{"formula": "C12H10N2", "sg": "Pc, No. 7", "xc": "HSE06", "calculated energy gap [eV]": 3.16}
{"formula": "Pd3HfMg", "sg": "Cm, No. 8", "xc": "r2SCAN", "shortest Mg–Pd distance [angstrom]": 2.64, "shortest Hf–Pd distance [angstrom]": 2.69}
{"formula": "Mg4SnN4", "sg": "P-1", "xc": "r2SCAN", "atomic volume [A^3/atom]": 12.6}
{"formula": "Al3IrSc3Si2", "sg": "P-62m, No. 189", "xc": "r2SCAN", "real part of the dielectric constant at a wavelength of 633 nm": 13, "imaginary relative permittivity (2nk) at 633 nm": 21}
{"formula": "SnZrPd2", "sg": "Fm-3m, No. 225", "xc": "r2SCAN", "real part of the dielectric constant at a wavelength of 633 nm": 6.2, "imaginary relative permittivity (2nk) at 633 nm": 15}
{"formula": "silicon phosphide", "sg": "C2/m, No. 12", "xc": "HSE06", "calculated smallest valence-to-conduction band separation at the same k-point [eV]": 1.69, "bandgap calculated with spin–orbit coupling (SOC) [eV]": 1.62, "expt.": "SiP (Cmc21): band gap 1.71 eV"}
{"formula": "GaNbTaC", "sg": "P-3m1, No. 164", "xc": "r2SCAN", "occupation n_5d per Ta atom": 3.9, "occupied Ta 5d band center relative to the Fermi level [eV]": -3.67, "occupation n_4d per Nb atom": 4.1, "occupied Nb 4d band center relative to the Fermi level [eV]": -3.33, "occupation n_4s per Ga atom": 1.1, "occupied Ga 4s band center relative to the Fermi level [eV]": -6.72}
{"formula": "PtRhCrV", "sg": "I-4m2, No. 119", "xc": "r2SCAN", "density of states at the Fermi energy [per eV per atom]": 0.77}
{"formula": "Fe3Mg2Sb", "sg": "R-3m, No. 166", "xc": "r2SCAN", "magnetization M [Bohr magnetons per atom]": 0.00}
{"formula": "AgSn4P6O24", "sg": "P-1, No. 2", "xc": "r2SCAN", "electron effective mass mn* (density of states) [m_0]": 2.8, "electron effective density of states (Nc) at 300 K [per cm³]": 1.2e+20, "E(next same-spin CB) − E(lowest CB) [eV]": 4.32, "absolute energy difference between the majority- and minority-spin conduction band edges [eV]": 4.02, "mh [m_0]": 6.7, "mdh* [m_0]": 4.2}
{"formula": "V3C", "sg": "Cmcm, No. 63", "xc": "r2SCAN", "mean V Bader volume [Å3]": 10.7, "mean C Bader volume [Å3]": 10.7}
{"formula": "NiLiNa2Cl6", "sg": "P1, No. 1", "xc": "HSE06", "calculated energy gap [eV]": 1.21}
{"formula": "trimolybdenum phosphide", "sg": "I-42m, No. 121", "xc": "r2SCAN", "occupation n_4d per Mo atom": 5.3, "occupied Mo 4d band center relative to the Fermi level [eV]": -2.96, "occupation n_3p per P atom": 3.4, "occupied P 3p band center relative to the Fermi level [eV]": -5.67}
{"formula": "Cu4La3Ca", "sg": "P4/mmm, No. 123", "xc": "r2SCAN", "shortest La–Cu distance [angstrom]": 3.12, "shortest Ca–Cu distance [angstrom]": 3.15}
{"formula": "SrSeBr", "sg": "Cmce, No. 64", "xc": "r2SCAN+rVV10", "atomic volume [A^3/atom]": 30.1}
{"formula": "Zr11Ir4Zn9", "sg": "Cmmm", "case": "193Ir Mössbauer spectrum", "xc": "r2SCAN", "Ir isomer shift relative to Ir metal [mm/s]": 2.38}
{"formula": "Rb2TlSbO4", "sg": "I-4", "xc": "r2SCAN shifted to the HSE06 gap", "n(0)": 1.85, "ε_inf": 3.42, "optical constant n at 589 nm": 1.92, "Δn (long-wavelength limit)": 0.054, "Δn(589 nm)": 0.062, "Abbe number Vd": 14}
{"formula": "La5Ag4In", "sg": "P4/mmm", "xc": "r2SCAN", "bandwidth of hyperbolic dispersion [eV]": 0.00, "average interband contribution to Im(ε) in the 800–2500 nm range": 32}
{"formula": "Ba8Ta7O24", "sg": "P3m1", "xc": "r2SCAN", "B0 [GPa]": 130}
{"formula": "Ca2NaRbCl6", "sg": "R3, No. 146", "xc": "r2SCAN+rVV10 shifted to the HSE06 gap", "n(0)": 1.62, "ε_inf": 2.64, "optical constant n at 589 nm": 1.64, "Δn (long-wavelength limit)": 0.006, "Δn(589 nm)": 0.006, "Abbe number Vd": 46}
{"formula": "BiAsN", "sg": "C2/m, No. 12", "xc": "r2SCAN+rVV10", "remark": "elastically unstable", "ρ [g/cm³]": 5.86}
{"formula": "TlSb3S5", "sg": "P21/c, No. 14", "xc": "r2SCAN+rVV10", "EFG Vzz (Tl) [×10²¹ V/m²]": 8.87, "ηQ(Tl)": 0.52}
{"formula": "Al5ZnNi4", "sg": "P4/mmm, No. 123", "xc": "r2SCAN", "bandwidth of hyperbolic dispersion [eV]": 0.00, "average interband contribution to Im(ε) in the 800–2500 nm range": 29}
{"formula": "NbRb2Cl5F", "sg": "I4mm, No. 107", "xc": "r2SCAN+rVV10", "formation energy [eV/atom]": -2.23}